{"formula": "LaCuO2", "sg": "P63/mmc", "xc": "PET-MAD-S 1.6 (machine-learned potential)", "lowest Γ-point phonon frequency excluding acoustic modes (imaginary reported as negative) [cm-1]": 31.82, "directionally averaged lattice thermal conductivity κL at 300 K [W m⁻¹ K⁻¹]": 12.42, "κL (⊥ c, 300 K) [W m⁻¹ K⁻¹]": 10.99, "lattice thermal conductivity parallel to c (300 K) [W m⁻¹ K⁻¹]": 15.27, "isotropic average of the lattice thermal conductivity tensor at 300 K in the absence of isotopic disorder [W m⁻¹ K⁻¹]": 12.46}
{"formula": "Cd3HgS2Se2", "sg": "R3m", "case": "+2.25% shear strain between [0001] and [11-20]", "xc": "DD-r2SCANH", "calculated band gap [eV]": 1.2}
{"formula": "SnSi5C4Ge2", "sg": "P3m1", "xc": "GFN1-xTB (tight binding)", "density of states within about 0.4 eV of the Fermi energy [states/eV per atom]": 0.118}
{"formula": "Al2PAs", "sg": "P3m1", "case": "ε_biax = +2.4% in the (0001) plane", "xc": "GFN1-xTB (tight binding)", "elastic strain energy [meV per atom]": 10.87, "mean biaxial stress (tension positive) [GPa]": 3.216}
{"formula": "In2GaAl2Sb5", "sg": "R3m", "xc": "DFT (r2SCAN)", "volume [Å^3/atom]": 32}
{"formula": "Cu2GeS2Se", "sg": "Imm2", "xc": "PET-MAD-S 1.6 (machine-learned potential)", "bulk modulus B0 [GPa]": 71}
{"formula": "AlGa3P4", "sg": "Amm2", "xc": "MACE-MPA-0 (machine-learned potential)", "energy of mixing ΔE_mix (reference states: AlP and GaP, both in space group P42/mnm) [meV per atom]": -0.199}
{"formula": "Rb4AgH5", "sg": "R-3m", "xc": "r2SCAN+D3(BJ)-ATM", "volume [Å^3/atom]": 21}
{"formula": "Hf2O", "sg": "P-3m1", "case": "in the Ti2O lattice", "xc": "PBEsol+SOC", "density of states within about 0.2 eV of the Fermi energy [states/eV per atom]": 0.226, "avg. Fermi velocity vF [10⁵ m/s]": 6.155}
{"formula": "H2CdO2", "sg": "Cm", "case": "ε_biax = +1% in the (001) plane", "measured": "unstrained H2CdO2 (P-3m1): refractive index = 1.7 (at 589 nm, least principal value)", "xc": "DFT-PBEsol", "lowest Γ-point phonon frequency excluding acoustic modes (imaginary reported as negative) [cm-1]": 72.34, "average high-frequency dielectric constant": 3.640, "zero-frequency electronic refractive index (directional average)": 1.908}
{"formula": "Si3C", "sg": "Imm2", "xc": "DFT (r2SCAN)", "remark": "without LO-TO splitting", "top zone-centre optical mode [cm-1]": 678}
{"formula": "Sc2SeS", "sg": "R-3m", "xc": "hybrid DFT (HSE06)", "formation energy [eV/atom]": -1.9}
{"formula": "yttrium fluorosulfide", "sg": "Pnma", "xc": "DFT (r2SCAN)", "calculated lowest direct bandgap [eV]": 3.326}
{"formula": "Lu2In2S", "sg": "R-3m", "xc": "SevenNet-l3i5 (machine-learned potential)", "formation energy [eV/atom]": -0.9}
{"formula": "LiTaRuPb", "sg": "F-43m", "xc": "DD-r2SCANH", "calculated band gap [eV]": 1.2}
{"formula": "sodium silicide", "sg": "P3m1", "measured": "NaSi (C2/c): volume = 24.23 Å³/atom (293 K, diffraction)", "xc": "r2SCAN+D3(BJ)", "volume [Å^3/atom]": 26}
{"formula": "Cs2SrMg2S4", "sg": "C2/m", "case": "-1.6% biaxial strain in the (001) plane", "xc": "hybrid DFT (HSE06)", "volume [Å^3/atom]": 29}
{"formula": "YAgTe2", "sg": "P-421m", "xc": "DFT-PBEsol", "remark": "doubtful", "average high-frequency dielectric constant": 12.11, "zero-frequency electronic refractive index (directional average)": 3.480}
{"formula": "K2HfTeO6", "sg": "Fm-3m", "case": "uniaxial [001] strain of -1.2%", "xc": "HSE06+BSE", "EB of the lowest-lying direct exciton [eV]": 0.634, "BSE refractive index at 589 nm": 2.019}
{"formula": "Zr2TiGeO8", "sg": "Imm2", "xc": "rigid-ion Morse (force field)", "volume [Å^3/atom]": 11}
{"formula": "SiGe7", "sg": "P-4m2", "xc": "HISS", "calculated band gap [eV]": 1.2}
{"formula": "Zr2GaP", "sg": "Cmcm", "xc": "DFT-PBEsol", "formation energy [eV/atom]": -1.1}
{"formula": "Sc4AsSe3", "sg": "Cmmm", "case": "+3% (001) biaxial strain, out-of-plane dimension fixed", "xc": "DFT-PBEsol", "remark": "without LO-TO splitting", "top zone-centre optical mode [cm-1]": 249}
{"formula": "MgLu3O", "sg": "Pmmm", "xc": "DFT-PBEsol", "formation energy [eV/atom]": -1.1}